Calculated properties

Crystal & Symmetry & System & Method & Remark & Result & measured \\
\hline
Na$_{2}$GeN$_{2}$ & I4/mmm, No. 139 & (100) biaxial strain, ε = +0.75% & PBEsol & - & lowest optical phonon at the zone centre (negative if imaginary) 97.14 cm⁻¹ & - \\
Ni2B & P-62m & - & AM05 & doubtful: it includes the strain energy of another functional's geometry & formation energy -0.30 eV per atom & Ni2B (tetragonal, I4/mcm): formation enthalpy -63.8 kJ/mol (298 K) \\
Mg$_{3}$HfPd$_{4}$ & P4/mmm, No. 123 & - & BLYP & doubtful: it includes the strain energy of another functional's geometry & formation energy -0.77 eV per atom & - \\
Cu$_{4}$AlGaS$_{6}$ & Cm, No. 8 & (001) biaxial strain, ε = -1.2% & PET-OMAD-S (machine-learned potential) & - & volume 17.5 Å³ per atom & - \\
RhCo$_{7}$ & Fm$\bar{3}$m, No. 225 & - & r2SCAN & - & computed band gap 0.00 eV & - \\
rock-salt TiC & - & under uniaxial strain of +1% in the [110] direction & PBEsol & - & volume 10.0 Å³ per atom & unstrained TiC (Fm-3m): volume 10.13 Å³/atom (diffraction) \\
CdZn$_{2}$S$_{3}$ & Cc, No. 9 & - & PBEsol & - & highest zone-centre vibration of the computed cell 328.6 cm⁻¹ & - \\
TiNbV4 & F-43m & - & WC & - & density of states within about 0.2 eV of the Fermi level 1.817 states/eV per atom & - \\
B2 PdCu & Pm$\bar{3}$m, No. 221 & (111) biaxial strain, ε = -1% & PET-OMAD-S (machine-learned potential) & - & lowest optical phonon at the zone centre (negative if imaginary) 215.4 cm⁻¹ & - \\
Li$_{2}$ZnBr$_{4}$ & P$\bar{4}$2m, No. 111 & - & PBEsol & - & elastic constant C13 13.77 GPa; elastic constant C33 21.06 GPa; elastic constant C44 9.78 GPa; Poisson's ratio (Hill average) 0.319; longitudinal speed of sound in a polycrystal 2.511 km/s; transverse speed of sound in a polycrystal 1.294 km/s & - \\
HgBe$_{2}$SSe$_{2}$ & P3m1, No. 156 & - & r2SCAN & - & density 5.728 g/cm³; mean distance to the nearest neighbour 2.231 Å; lattice constant a 3.764 Å; lattice constant c 9.655 Å; mean distance from the Be site to its 4 nearest neighbours 2.242 Å & - \\
Mg3Al & Fmmm & - & MACE-MPA-0 (machine-learned potential) & - & volume 21.0 Å³ per atom & - \\
Li$_{5}$AgCu$_{4}$ & Cmmm, No. 65 & - & HSE06 & - & lowest optical phonon at the zone centre (negative if imaginary) 54.12 cm⁻¹ & - \\
Na$_{2}$Mg$_{2}$PSb & P4mm, No. 99 & - & PBEsol & - & computed band gap 0.81 eV & - \\
In$_{3}$NP$_{2}$ & P3m1, No. 156 & - & PET-OMat-S (machine-learned potential) & - & volume 22.8 Å³ per atom & - \\
InGa$_{4}$N$_{3}$As$_{2}$ & R3m, No. 160 & - & r2SCAN & - & density 5.915 g/cm³; mean distance to the nearest neighbour 2.060 Å; lattice constant a 3.577 Å; lattice constant c 44.51 Å; mean distance from the N site to its 4 nearest neighbours 2.097 Å & - \\
Zn$_{2}$HfO$_{4}$ & C2/m, No. 12 & - & r2SCAN & - & lowest optical phonon at the zone centre (negative if imaginary) 83.76 cm⁻¹ & - \\
Sc$_{5}$Te & P4/mmm, No. 123 & - & HISS & - & density of states within about 0.2 eV of the Fermi level 0.824 states/eV per atom & - \\
ScPt$_{2}$Cd & I$\bar{4}$m2, No. 119 & - & MACE-MPA-0 (machine-learned potential) & without LO-TO splitting & highest zone-center phonon frequency 211 cm⁻¹ & - \\
Ca2CuZnO4 & P4/mmm & - & r2SCAN & - & formation energy -1.95 eV per atom & - \\
Ag$_{2}$HgSiSe$_{2}$Te$_{2}$ & Fmm2, No. 42 & - & r2SCAN & - & formation energy -0.22 eV per atom & - \\
Sr$_{2}$CrNbO$_{6}$ & C2/m, No. 12 & at 4 GPa & HSE06 & not the ground state & lowest optical phonon at the zone centre (negative if imaginary) 36.96 cm⁻¹ & - \\
Fe$_{2}$Pd$_{4}$CuPt & Cmmm, No. 65 & at 16 GPa & HSE06 & - & lowest optical phonon at the zone centre (negative if imaginary) 48.65 cm⁻¹ & - \\
ScHfP2 & P4/mmm & - & SevenNet-0 (machine-learned potential) & - & lowest optical phonon at the zone centre (negative if imaginary) 90.98 cm⁻¹ & - \\